First-principles data

Compound & Space group & System & Method & Remark & Result & experiment \\
\hline
monoclinic Ge₉Si & Cm & neutral vacancy on the Ge sublattice (V_{Ge}) (site 5 of 9), simulation box of 30 atoms & DFT (PBE) & - & average outward displacement of the defect's nearest neighbors -0.608 Å; largest displacement magnitude among host-lattice atoms 2.193 Å & - \\
hexagonal Ge₃C & P6₃mc & - & PET-OMAD-S (machine-learned potential) & - & mean atomic volume 16.9 Å³ per atom & - \\
211 MAX phase Zr₂AlC & - & neutral vacancy on the Al sublattice (V_{Al}), simulation box of 32 atoms & r2SCAN meta-GGA & - & average outward displacement of the defect's nearest neighbors -0.002 Å; largest displacement magnitude among host-lattice atoms 0.189 Å & - \\
monoclinic RbKRe₄As₄(010) surface & C2/m & slab thickness = 7.9 Å & DFT (PBEsol) & - & electronic DOS in a window of about ±0.2 eV centered on the Fermi energy 0.723 states/eV per atom & - \\
rhombohedral In₂SeS & R3m & - & SevenNet-0+D3(BJ) (machine-learned potential) & - & E_form -0.54 eV per atom & - \\
RuCuAl4 & I422 & neutral C interstitial, 24-atom cell, from the pure elements & DFT (PBE) & doubtful: it includes the strain energy of another functional's geometry & energy of formation 0.79 eV & - \\
WMoTeS3 & - & sheet & HSEsol & - & calculated VBM–CBM gap 0.48 eV & - \\
cubic Li₄Cl₃F & Pm3̄m & - & PBEsol+D3 & doubtful: it includes the strain energy of another functional's geometry & energy of mixing ΔE_mix (reference states: LiF and LiCl, both in space group Fm3̄m) 121.0 meV/atom & - \\
tetragonal Ge₅Sn & I4̄m2 & - & MACE-MPA-0 (machine-learned potential) & - & mean atomic volume 25.2 Å³ per atom & - \\
Si & - & 2D slab & DFT (PBEsol) & - & workfunction 4.54 eV & - \\
monoclinic Si₅C₃(010) surface & Cm & slab thickness = 6.4 Å & DFT (PBEsol) & - & γ_surf 1.26 J m⁻² & - \\
hexagonal NbS & P6̄m2 & - & r2SCAN meta-GGA & - & electronic DOS in a window of about ±0.4 eV centered on the Fermi energy 0.578 states/eV per atom & - \\
rhombohedral ScSbSeTe₂ & R3m & 2D slab, 2 ML & PBE+D3(BJ) & doubtful & workfunction 5.62 eV & - \\
AgO & P42/mmc & (101) surface, 11.1 Å film & DFT (PBEsol) & - & mean NN distance 2.065 Å; z_max − z_min of the slab's atomic positions 9.371 Å; smallest interatomic separation 2.033 Å & - \\
FeB4 & Pnnm & (001) surface, 6.0 Å film & DFT (PBE) & doubtful & workfunction 5.40 eV & - \\
MgO & Fm-3m & (110) surface, 9.0 Å film & HSE06 hybrid DFT & - & ionisation energy 5.56 eV & MgO (Fm-3m): ionisation energy = 6.7 eV (MIES) \\
SnGe3 & P3m1 & (11-20) surface, 8.3 Å film, hydrogen-capped & DFT (PBEsol) & - & excess energy per unit surface area vs. the bulk and free H₂ molecules 0.347 J m⁻² & - \\
hexagonal Ca₃VCAs₂ & P6̄m2 & Lu-on-vanadium substitution (Lu_{V}), sublattice concentration 1/4 & MACE-MPA-0 (machine-learned potential) & - & energy of substitution -2.22 eV & - \\
monoclinic TaMo₂Cu₂Al₆ & Cm & neutral Ta on the Mo site (Ta_{Mo}) (next to 8 Al, 3 Cu and 1 Mo), 33-atom cell, chemical potentials of the pure elements & r2SCAN meta-GGA & doubtful: it includes the strain energy of another functional's geometry & energy of formation -0.01 eV & - \\
GeSb2Se2Te2 & R3m & sheet, 2 layers & HSE06 hybrid DFT & - & calculated lowest direct band-gap energy E_dir 0.347 eV & - \\
Cu3Au-type NaPb₃ & - & In-on-Pb substitution (In_{Pb}), 16.7% In-doped & DFT-LDA & - & electronic DOS in a window of about ±0.4 eV centered on the Fermi energy 0.444 states/eV per atom & - \\
wurtzite ZnTe(112̄0) surface & - & slab thickness = 12.8 Å & HSE06@PBE & - & calculated VBM–CBM gap 2.71 eV & ZnTe (P63mc): optical gap = 3.13 eV (nanostructure, 1.5 nm, (11-20) face, UV-Vis absorption) \\
W6PS5Se6 & - & sheet, middle pair & HSE06 hybrid DFT & doubtful: a hybrid seldom loses a moment, so this one has probably kept a false state from its start & calculated widest gap in the density of states around E_F 1.590 eV; calculated occupied-unoccupied gap 0.377 eV; net spin magnetization integrated over the cell 0.000 μB; max. atomic spin moment m_s 0.002 μB & - \\
orthorhombic WMoTe₄ & Pmmn & 2D slab, number of layers: 1 & r2SCAN+rVV10 & doubtful: it includes the strain energy of another functional's geometry & E_form -0.09 eV per atom & - \\